Within PBE, Al2AsSb (R3m) is found to have a hole mass (harmonic mean over directions) of 0.182 m_e.

rhombohedral Bi3SbS3Te3 (R3m, #160) (+1% uniaxial deformation along [1-100]) was studied in PBE+D3(BJ), where its mean electron effective mass equals 0.31 m_e.

tetragonal TiSn3O8 (I-42m, #121) was studied in PBEsol, where its lowest optical phonon at the zone centre (negative if imaginary) equals -104.9 cm⁻¹ and its mean electronic relative permittivity equals 5.720.

rhombohedral CdSnPBi (R3m, #160) was studied in PET-OMAD-S (machine-learned potential), where its bulk modulus equals 40 GPa.

Within PBE, orthorhombic TaIrSi2 (Pmn21, #31) ((001) plane strained biaxially by +3%) is found to have a longest distance from Si to its first shell of neighbours of 2.787 Å and a strain normal to the (001) plane of -2.601 %.

Within PBEsol0, SnSi7 (Amm2) (+2% biaxial strain in the (001) plane) is found to have a calculated band gap of 1.37 eV.

tetragonal HfO2 (P42/nmc, #137) was studied in PBE, where its energy relative to the P21/c structure equals 56.18 meV/atom.

Within PBEsol, rhombohedral YInAlGaO6 (R3, #146) ((0001) plane strained biaxially by +0.5%) is found to have a hole mass (harmonic mean over directions) of 2.116 m_e, an energy relative to the unstrained cell of 0.696 meV/atom and a mean in-plane stress, positive in tension of 2.080 GPa.

Within MACE-MPA-0+D3(BJ) (machine-learned potential), orthorhombic Sn2ZrTiO6 (Amm2, #38) (remark: doubtful: it relaxed to a cell whose proportions differ from the given one's by over 8%) is found to have a formation energy of -2.53 eV/atom.

Within PBEsol, an atomically thin sheet of AgBiCl4 is found to have an ionization energy of 6.22 eV.

Within HSE06+D3(BJ), monoclinic ScTaO4 (C2/c, #15) is found to have a calculated band gap of 5.39 eV.

Within GFN1-xTB (tight binding), rhombohedral Si3Ge7 (R3m, #160) is found to have an elastic constant C44 of 32.83 GPa, a Poisson's ratio (Hill average) of 0.289, a Vickers hardness (empirical estimate) of 5.410 GPa, a longitudinal speed of sound in a polycrystal of 5.387 km/s, a transverse speed of sound in a polycrystal of 2.932 km/s and an elastic Debye temperature of 339.4 K.

Within PBE+U, monoclinic Li2MoCo3O8 (Cc, #9) is found to have a largest spin moment on one atom of 0.960 μB.

Mg2Zn3O5 (Imm2) was studied in PBE+D3(BJ), where its calculated band gap equals 1.61 eV. Experiment gives Zn0.6Mg0.4O (alloy, wurtzite, P63mc) an optical gap of 4.35 eV (film, 298 K, approximate, excitonic absorption edge, barrier layers, optical transmittance).

Within PBE, CdZnSnGeO6 (R3) (+3.6% shear strain between [0001] and [1-100]) (remark: doubtful) is found to have a hole mass (harmonic mean over directions) of 2.418 m_e.

trigonal WMoSe4 (P-3m1, #164) was studied in GFN1-xTB (tight binding), where its volume equals 19.3 Å³/atom.

orthorhombic ScTa (Pmmn, #59) was studied in PBE, where its density of states within about 0.4 eV of the Fermi level equals 0.988 states/eV per atom.

Within HSE03, SnSiGe2 (P-4m2) (remark: doubtful: the step to a band edge, which was taken from another method's bands, may not hold here) is found to have a calculated band gap of 0.44 eV.

Within PBEsol, trigonal CdZnTe2 (P3m1, #156) is found to have a mean electron effective mass of 0.07 m_e.

Within MACE-MPA-0 (machine-learned potential), Hf2ZrSiO8 (Pmm2) is found to have a volume of 11.0 Å³/atom.

Within HSE06@PBE, InGa2P2As (Imm2) (+2.4% uniaxial strain along [100]) is found to have a calculated band gap of 1.49 eV.

Within LDA, tetragonal CuGa5Te8 (P-42m, #111) (remark: doubtful: it includes the strain energy of another functional's geometry) is found to have a formation energy of -0.25 eV/atom.

tetragonal Sr2NiMoO6 (+2% uniaxial deformation along [100]) was studied in r2SCAN+rVV10, where its calculated band gap equals 1.67 eV. Experiment gives Sr2NiMoO6 (I4/m) a band gap of 2.1 eV (nanostructure, optical absorption).

Within PBEsol, trigonal Ag2InSn (P3m1, #156) ((0001) plane strained biaxially by -2%) is found to have a strain normal to the (0001) plane of 2.036 %.

Within PET-OMat-S (machine-learned potential), tetragonal ScAlN2 (P4/mmm, #123) is found to have a lowest optical phonon at the zone centre (negative if imaginary) of 148.6 cm⁻¹.

trigonal In2AlP2As (P3m1, #156) (at 2 GPa) was studied in PBE (remark: doubtful), where its static dielectric constant equals 13.2.

orthorhombic NbMoO4 (Cmmm, #65) was studied in PBE, where its calculated band gap equals 0.00 eV.

tetragonal YNbO4 (P-4m2, #115) was studied in AM05, where its hole mass (harmonic mean over directions) equals 1.386 m_e.

trigonal InAl3N3As (P3m1, #156) (with the lattice vectors of InGa3N3As) was studied in PBEsol, where its mean distance to the nearest neighbour equals 2.022 Å and its mean distance from the Al site to its first shell of neighbours equals 2.003 Å.

Within WC, carobbiite (KF) is found to have a calculated smallest direct gap of 6.267 eV. In experiments on it, the band gap is 10.8 eV.

Within PBEsol, W (Fm-3m) (remark: doubtful: the cell is unstable against strain in DFT) is found to have an elastic constant C11 of 80.33 GPa, an elastic constant C12 of 411.5 GPa and an elastic constant C44 of -131.8 GPa.

Ge2Al2Te5 (P-3m1) was studied in rev-vdW-DF2 (remark: doubtful), where its density of states within about 0.2 eV of the Fermi level equals 0.120 states/eV per atom.